Nd2Zn17 (R-3m): calculated and measured properties

### Volume
| source | value | notes |
|---|---|---|
| measured | 16.47 Å³/atom | diffraction |
| DFT-r2SCAN | 15.87 Å³/atom | calculated |